Computed values

r²SCAN gives MgTi2Ta2N6 (C2) a modulus of rigidity (G) of 159 GPa and an elastic modulus of 388 GPa.

r2SCAN+U predicts that ZnNiO2 (P4/mmm) has a modulus of rigidity (G) of 93 GPa and an elastic modulus of 241 GPa.

r²SCAN gives ordered Nb3Sn0.25Ge0.75 (P-1, triclinic) a modulus of rigidity (G) of 59 GPa and an elastic modulus of 160 GPa.

r²SCAN gives RbZr5N6 (P-3m1, trigonal) a modulus of rigidity (G) of 103 GPa and an elastic modulus of 260 GPa.

r2SCAN+U+rVV10 predicts that MnV3Cl8 (P-3m1, trigonal) has a modulus of rigidity (G) of 14 GPa and an elastic modulus of 35 GPa.

r²SCAN gives Ti2ReC3 (P63/mmc, hexagonal) a modulus of rigidity (G) of 194 GPa and an elastic modulus of 480 GPa.

r²SCAN predicts that hexagonal palladium silicide has a modulus of rigidity (G) of 53 GPa and an elastic modulus of 146 GPa.

r2SCAN+rVV10 predicts that AgCuSiTe3 (Cc) has a modulus of rigidity (G) of 20 GPa and an elastic modulus of 55 GPa.

r²SCAN predicts that Sc2SiBSe (P63/mmc, hexagonal) has a modulus of rigidity (G) of 86 GPa and an elastic modulus of 208 GPa.

r²SCAN gives Ag3Sn (P63/mmc, hexagonal) a modulus of rigidity (G) of 25 GPa and an elastic modulus of 68 GPa. In experiments on Ag3Sn (Pmmn), the Young's modulus is 99 GPa (296 K).

r²SCAN gives Co3Sn3Ge3IrTe6 (R-3) a modulus of rigidity (G) of 60 GPa and an elastic modulus of 145 GPa.

r2SCAN+rVV10 gives Bi2Sb2Te3 (R-3m, rhombohedral) a modulus of rigidity (G) of 22 GPa and an elastic modulus of 53 GPa.

r2SCAN+D4 gives ordered Ga0.75Al0.25Te0.25Se0.75 (P3m1, trigonal) a modulus of rigidity (G) of 17 GPa and an elastic modulus of 43 GPa.

r2SCAN+U predicts that KBa7Fe2Ti3Nb3O24 (R3m) has a modulus of rigidity (G) of 86 GPa and an elastic modulus of 214 GPa.

r2SCAN+U gives MoO(OH) (Pmn21, orthorhombic) a modulus of rigidity (G) of 64 GPa and an elastic modulus of 169 GPa.

r²SCAN predicts that ordered CsGa0.5Al0.5Se2 (C2, monoclinic) has a modulus of rigidity (G) of 7 GPa and an elastic modulus of 18 GPa.

r²SCAN gives CaGa2P2 (P2/m, monoclinic) a modulus of rigidity (G) of 50 GPa and an elastic modulus of 120 GPa.

r²SCAN predicts that Cs4Hf3O7(O2) (P-1, triclinic) has a modulus of rigidity (G) of 19 GPa and an elastic modulus of 49 GPa.

r2SCAN+rVV10 predicts that Y3Se4 (Pm-3m, cubic) has a modulus of rigidity (G) of 44 GPa and an elastic modulus of 111 GPa.

r²SCAN predicts that AlWSiON3 (P3m1, trigonal) has a modulus of rigidity (G) of 52 GPa and an elastic modulus of 133 GPa.

r2SCAN+rVV10 predicts that LuSi3O (P-3m1, trigonal) has a modulus of rigidity (G) of 71 GPa and an elastic modulus of 176 GPa.

r2SCAN+rVV10 gives Ca2GeS4 (Pnma) a modulus of rigidity (G) of 20 GPa and an elastic modulus of 51 GPa.

GGA-PBEsol predicts that Ti6Si2N (P-62m, hexagonal) has a modulus of rigidity (G) of 107 GPa and an elastic modulus of 266 GPa.

r²SCAN gives ordered K0.5Na0.5NbO3 (R3, rhombohedral) a modulus of rigidity (G) of 31 GPa and an elastic modulus of 84 GPa. Measurements on K0.5Na0.5NbO3 (alloy, Amm2) find a Young's modulus of 102 GPa (298 K, poled ceramic, constant field). Measurements on K0.5Na0.5NbO3 (alloy, Amm2) find a shear modulus of 54.6 GPa (ultrasonic interferometry at 2.7-10.8 GPa).

r2SCAN+D4 predicts that germanium telluride (Cmc21, orthorhombic) has a modulus of rigidity (G) of 13 GPa and an elastic modulus of 33 GPa. Experimentally, GeTe (R3m) has a shear modulus of 23.4 GPa (ultrasonic pulse-echo time of flight). Experimentally, GeTe (rhombohedral, R3m) has a Young's modulus of 58.5 GPa (ceramic, 300 K, derived from ultrasonic sound velocities).

r²SCAN predicts that ScHf4MoTc2O (P4/mmm, tetragonal) has a modulus of rigidity (G) of 71 GPa and an elastic modulus of 187 GPa.

r²SCAN gives Er3Fe2C3 (Pnma) a modulus of rigidity (G) of 69 GPa and an elastic modulus of 173 GPa.

r²SCAN gives ordered Sr0.5Ca0.5CoN (P4/mmm, tetragonal) a modulus of rigidity (G) of 55 GPa and an elastic modulus of 137 GPa.

r²SCAN gives LiO2 (R-3m) a modulus of rigidity (G) of 38 GPa and an elastic modulus of 95 GPa.

r²SCAN predicts that K3Na2AlGe2S8 (P1, triclinic) has a modulus of rigidity (G) of 7 GPa and an elastic modulus of 17 GPa.

r²SCAN predicts that Al6As4O15 (P-1) has a modulus of rigidity (G) of 39 GPa and an elastic modulus of 100 GPa.

r²SCAN predicts that LaSbO (P21/m) has a modulus of rigidity (G) of 27 GPa and an elastic modulus of 70 GPa.